MgCdZn2Se3S [Cm] by GW (G₀W₀@PBEsol) => theoretical electronic band gap 2.2 eV
NbIr, (101) thin film, ≈9 Å thick, Nb → Ta substitution at the outermost Nb sites by DFT (r2SCAN) => theoretical electronic band gap 0.0 eV
BaInAlTe$_4$ [P4/nbm, No. 125] by vdW-DF3-opt1 => theoretical electronic band gap 0.9 eV
Po [R-3m], (0001) surface, 12.6 Å film by DFT (r2SCAN) => theoretical electronic band gap 0.0 eV [experiment: bulk Po (β, simple rhombohedral, R-3m): band gap = 0 eV (metallic, no gap)]
AgCuF$_6$ [R$\bar{3}$, No. 148], (11$\bar{2}$0) surface plane, thickness t = 5.2 Å by HISS => theoretical electronic band gap 2.9 eV
CeTiGe [P4/nmm, No. 129], (100) surface plane, thickness t = 4.0 Å by hybrid DFT (HSE06) => theoretical electronic band gap 0.0 eV [experiment: bulk CeTiGe (P4/nmm): band gap = 0 eV (a metal, no gap)]
Ba$_2$AgIn$_2$ [C2/m, No. 12], (010) surface plane, thickness t = 5.2 Å by hybrid DFT (HSE06) => theoretical electronic band gap 0.0 eV
LiAlSe2 [P-4m2] by hybrid DFT (HSE06) => theoretical electronic band gap 3.3 eV [experiment: LiAlSe2 (Pna21): band gap = 3.6 eV (powder, optical band gap)]
SrPtIn, (001) thin film, approximately 14 Å thick, indexed in the ordered unit cell, with Cu on the outermost Pt sites by HISS => theoretical electronic band gap 0.0 eV
Ti4AlSiN2 [P-6m2] by HSE12s => theoretical electronic band gap 0.0 eV
LaCN$_2$F [Cmcm, No. 63], (100) surface plane, thickness t = 7.7 Å by DFT (LDA) => theoretical electronic band gap 3.1 eV
YAuBi$_2$ [P4/nmm, No. 129], (101) surface plane, thickness t = 8.3 Å by hybrid DFT (HSE06) => theoretical electronic band gap 0.0 eV
Hf5Ru4Zn [P4/mmm], (101) surface, 12.6 Å film by hybrid DFT (HSE06) => theoretical electronic band gap 0.0 eV
TiMoPd [P4/nmm, No. 129] by hybrid DFT (HSE06) => theoretical electronic band gap 0.0 eV
Ra$_2$YMoO$_6$ [Fm$\bar{3}$m, No. 225] by DFT-PBEsol => theoretical electronic band gap 0.0 eV
Cr$_3$Si$_4$ [I4/mmm, No. 139], (110) surface plane, thickness t = 8.5 Å by DFT-PBEsol => theoretical electronic band gap 0.0 eV
GeTe [P2$_1$2$_1$2$_1$, No. 19] by HSE03 => theoretical electronic band gap 0.6 eV [experiment: GeTe (distorted rock salt, R3m): band gap = 0.6 eV]
Cs$_2$OsO$_4$ [I$\bar{4}$2m, No. 121] by DFT (LDA) => theoretical electronic band gap 1.1 eV
CsUO$_3$Br [P2$_1$/m, No. 11] by hybrid DFT (HSE06) => theoretical electronic band gap 3.6 eV
MgWRh$_2$ [P4/mmm, No. 123], (110) surface plane, thickness t = 4.0 Å by PBEsol+DMFT => theoretical electronic band gap 0.0 eV
Lu$_4$Hf$_3$O$_{12}$ [P$\bar{1}$, No. 2], (110) surface plane, thickness t = 7.8 Å by DFT-PBEsol => theoretical electronic band gap 3.7 eV
GaAlGe [F-43m], (110) surface, 11.0 Å film by DFT (r2SCAN) => theoretical electronic band gap 0.0 eV
InAlAsSb [Pmn2$_1$, No. 31], (110) surface plane, thickness t = 15.0 Å by N12-SX => theoretical electronic band gap 1.6 eV
Mg3NiIn3Ge2 [P-62m], (10-10) surface, 6.3 Å film by DFT-PBEsol => theoretical electronic band gap 0.0 eV